Computed values

RuAgBi2O6 (R3), neutral Cu interstitial, 30-atom cell | DFT-PBEsol (remark: doubtful: the moment doesn't fit the electron count, so bands are partly filled on this k-mesh) | density of states within about 0.4 eV of the Fermi energy: 0.396 states/eV per atom | spin polarization near the Fermi level: -15.04 % | net spin magnetisation per cell: 3.406 μ_B | highest spin magnetic moment among all atomic sites: 1.223 μ_B
Ru₉Sb₈Zn₇ (Fm-3m), As dopant on a Sb site (As(Sb)) (4-fold site), 1 in 8 | DFT-HSE06 | density of states within about 0.4 eV of the Fermi energy: 0.406 states/eV per atom
Mo₃ReS₄Se₄ (P3m1) | HSE12s | density of states within about 0.4 eV of the Fermi energy: 0.261 states/eV per atom
Nb5Pt4Cu (P4/mmm), neutral Pt-on-Cu antisite, 40-atom cell | DFT-r2SCAN | density of states within about 0.4 eV of the Fermi energy: 0.663 states/eV per atom
CoMo₆Rh (Pm-3) | HSE12s | density of states within about 0.4 eV of the Fermi energy: 0.671 states/eV per atom | spin polarization near the Fermi level: -3.92 % | highest spin magnetic moment among all atomic sites: 2.532 μ_B
Au5Sn (R32), Rh substituting for Sn, 12.5% Rh | DFT-r2SCAN | density of states within about 0.4 eV of the Fermi energy: 0.328 states/eV per atom
CuGaHf₄ (P4/mcc) | BEEF-vdW | density of states within about 0.4 eV of the Fermi energy: 1.138 states/eV per atom
MoNi2Al (P4/mmm), Mn substituting for Mo, 1 in 8 | N12 | density of states within about 0.4 eV of the Fermi energy: 0.762 states/eV per atom | spin polarization near the Fermi level: -3.17 % | net spin magnetisation per cell: 3.037 μ_B | highest spin magnetic moment among all atomic sites: 2.878 μ_B
Pd₃RhTe₆ (R3) | rev-vdW-DF2 (remark: doubtful) | density of states within about 0.4 eV of the Fermi energy: 0.489 states/eV per atom
CN₇Zr₈ (P4/mmm), neutral interstitial O atom (Oᵢ), 32-atom cell | HSEsol | density of states within about 0.4 eV of the Fermi energy: 0.221 states/eV per atom
Pt₄Si₄Ti₃Zr (Pm), neutral Ti vacancy (V(Ti)) (site 2 of 3), 24-atom cell | DFT-HSE06 | density of states within about 0.4 eV of the Fermi energy: 0.347 states/eV per atom
C₂HfSc₃Sn₂ (P3m1), neutral C vacancy (V(C)) (next to 3 Hf and 3 Sc), 32-atom cell | r²SCAN+SOC | density of states within about 0.4 eV of the Fermi energy: 0.384 states/eV per atom
BrCoSe (Pmmn), neutral Co vacancy (V(Co)), 24-atom cell | r²SCAN+rVV10 | density of states within about 0.4 eV of the Fermi energy: 0.535 states/eV per atom | spin polarization near the Fermi level: -0.58 % | net spin magnetisation per cell: 1.417 μ_B | highest spin magnetic moment among all atomic sites: 0.488 μ_B
MoN₆Ta₂W₃ (Cm) | r²SCAN+SOC | density of states within about 0.4 eV of the Fermi energy: 0.447 states/eV per atom
Al₃CuHf₃Ir₂ (P31m), Au dopant on an Ir site (Au(Ir)), 1 in 6 | BEEF-vdW | density of states within about 0.4 eV of the Fermi energy: 0.349 states/eV per atom
In₃Zr₅ (P6₃/mcm), neutral In vacancy (V(In)), 32-atom cell | MS0 | density of states within about 0.4 eV of the Fermi energy: 1.006 states/eV per atom
AlPd₅Pt₂ (Pbam) | DFT-r2SCAN | density of states within about 0.4 eV of the Fermi energy: 0.985 states/eV per atom
BiCu₃O₄ (Pm-3n) | DFT-PBEsol | density of states within about 0.4 eV of the Fermi energy: 0.410 states/eV per atom
Au3InBi2 (C2/m) | vdW-DF3-opt2 (remark: doubtful) | density of states within about 0.4 eV of the Fermi energy: 0.321 states/eV per atom
Mg₂O₄V (Fd-3m) | DFT-r2SCAN | density of states within about 0.4 eV of the Fermi energy: 0.366 states/eV per atom | spin polarization near the Fermi level: 100 % | highest spin magnetic moment among all atomic sites: 0.869 μ_B
Tl5Te3 (I4/mcm), Se substituting for Te (10-fold site), 1 in 12 | DFT-r2SCAN | density of states within about 0.4 eV of the Fermi energy: 0.380 states/eV per atom
Zr2VMo2Ir (Cmcm) | DFT-PBEsol | density of states within about 0.4 eV of the Fermi energy: 0.834 states/eV per atom | ΔE_mix vs. P63/mmc Zr₂V₃Ir and P63/mmc Zr₂Mo₃Ir: -19.28 meV atom⁻¹
TaSn2SSe5 (P3m1), neutral S-on-Se antisite (site 2 of 5), 36-atom cell | r²SCAN+D3(BJ) | density of states within about 0.4 eV of the Fermi energy: 0.234 states/eV per atom
Ir₃Si (I4/mcm), Mo dopant on an Ir site (Mo(Ir)) (12-fold site), 1 in 24 | DFT-r2SCAN | density of states within about 0.4 eV of the Fermi energy: 0.574 states/eV per atom
Hf3Sb (P1), As substituting for Sb, 1 in 8 | DFT-HSE06 | density of states within about 0.4 eV of the Fermi energy: 0.459 states/eV per atom
Al₂Cu₄ScTi (P4/mmm) | rev-vdW-DF2 | density of states within about 0.4 eV of the Fermi energy: 0.329 states/eV per atom
rock-salt InSe, Lu dopant on an In site (Lu(In)), 1 in 16 | r²SCAN-L | density of states within about 0.4 eV of the Fermi energy: 0.420 states/eV per atom
Al₈Fe₄La (C2/m), Zn dopant on an Al site (Zn(Al)) (10-fold site), 1 in 16 | DFT-r2SCAN | density of states within about 0.4 eV of the Fermi energy: 0.494 states/eV per atom | spin polarization near the Fermi level: -42.24 % | net spin magnetisation per cell: 14.74 μ_B | highest spin magnetic moment among all atomic sites: 2.110 μ_B
CoTa₂ (I4/mcm), Mg dopant on a Co site (Mg(Co)), 1 in 8 | DFT-r2SCAN | density of states within about 0.4 eV of the Fermi energy: 0.908 states/eV per atom
Pt₂RhZn (I4/mmm), neutral Pt vacancy (V(Pt)), 32-atom cell | DFT-r2SCAN | density of states within about 0.4 eV of the Fermi energy: 0.805 states/eV per atom | spin polarization near the Fermi level: 5.24 % | highest spin magnetic moment among all atomic sites: 0.612 μ_B
L12 AgPt₃ (Pm-3m), Pd dopant on a Pt site (Pd(Pt)), 1 in 24 | DFT-PBEsol | density of states within about 0.4 eV of the Fermi energy: 0.880 states/eV per atom
FePd₃ (P6₃/mmc) | r²SCAN+rVV10 | density of states within about 0.4 eV of the Fermi energy: 0.649 states/eV per atom | spin polarization near the Fermi level: -39.69 % | highest spin magnetic moment among all atomic sites: 3.572 μ_B [observed: FePd3 (ordered AuCu3 type, Pm-3m): ordered moment = 2.73 μB (for Fe)]